formula  space group  system  functional  remark  average volume per atom [Å^3/atom]  experiment
Mg3 Se1 Te5 Zn3  Cm  -  rVV10  -  30.5  -
Ca1 In1 La2 S1  P4/mmm  -  r²SCAN  -  32.4  -
wolframite-type NiMoO<sub>4</sub>  P2/c  -  HSE12s  not the ground state  10.5  -
Ag1 Ba1 Bi1 S3  P2<sub>1</sub>/m  -  PET-MAD-S 1.6 (machine-learned potential)  -  26.5  -
B4 V1 W2  Immm  -  HSEsol  -  9.1  -
Ti6AlSiC4  P-6m2  -  LDA  -  11.8  -
MgZrN2  R-3m  at 10 GPa  r²SCAN  -  10.9  -
S1 Se3 Ta1 W1  Pm  +0.75% (001) biaxial strain  rVV10  -  21.5  -
As1 Ga2 N1  P-4m2  -  PET-OMat-S (machine-learned potential)  -  17.1  -
Ba2Co3IrAs4  C222  -  HSE06  doubtful  21.1  -
Cd5SSe4  I-4  -  PBEsol  -  27.4  -
Mo2 W1  P4/nmm  -  PBEsol  -  15.4  -
O6 Pd1 Pt2 Sr1  Cmmm  +1.5% (100) biaxial strain  SevenNet-0 (machine-learned potential)  -  13.1  -
Au2 Ga2 Sr1 Y1  P-3m1  -  MACE-MPA-0 (machine-learned potential)  -  23.5  -
Ag1 Co1 Zr4  P4/mmm  -  SevenNet-l3i5 (machine-learned potential)  -  19.8  -
Ag1 Ba1 Sr1 Zn1  R3m  -  SevenNet-l3i5 (machine-learned potential)  -  38.5  -
Nb3W3Mo3MnFe2  Imm2  -  r²SCAN  doubtful  15.2  -
Mg3ZnS2Te2  R3m  -  PBEsol  -  26.4  -
ZnInGaTe3S  P1  -  r²SCAN  -  30.0  -
Hg2 Mg1 Te3  Imm2  -  OFR2  -  34.1  -
S1 Sc4  R-3m  under an applied pressure of 0.5 GPa  MACE-MPA-0 (machine-learned potential)  -  22.4  -
Hg1 S1 Se4 Zn4  R3m  +0.5% (10-10) biaxial strain  Stillinger-Weber (force field)  -  23.3  -
Al4 Ni2 Ta1 Ti1  Pmm2  ε_[001] = -2%, uniaxial  r²SCAN  -  14.2  -
Co1 Mo1 Ru4  R3  -0.8% (0001) biaxial strain  r2SCAN+rVV10  -  13.1  -
perovskite KZnF3  Pm-3m  -  PET-MAD-S 1.6 (machine-learned potential)  -  13.2  volume = 13.29 Å³/atom (diffraction)
Cd3 Cs2 S8 Zr2  P-1  -  r²SCAN  -  29.9  -
Nb5 Pt1  Cmmm  -  PET-OMat-S (machine-learned potential)  -  17.8  -
InTaO4  C2/m  -  PBEsol  -  14.2  InTaO4 (P2/c): volume = 11.98 Å³/atom (diffraction)
Cs1 Li1 Se2 Zn1  I-4m2  -  LDA  -  23.8  -
Au3 Ba2 Ga1  Pmm2  -  LDA  -  26.4  -
Br2 Li1 Rb1  Immm  under an applied pressure of 6 GPa  MACE-MPA-0 (machine-learned potential)  -  26.0  Br2 Li1 Rb1 (Cmcm) at ambient pressure: volume = 31.56 Å³/atom (diffraction)
C1 N1 Ta2 Ti2  Imm2  -  PET-OMat-S (machine-learned potential)  -  13.6  -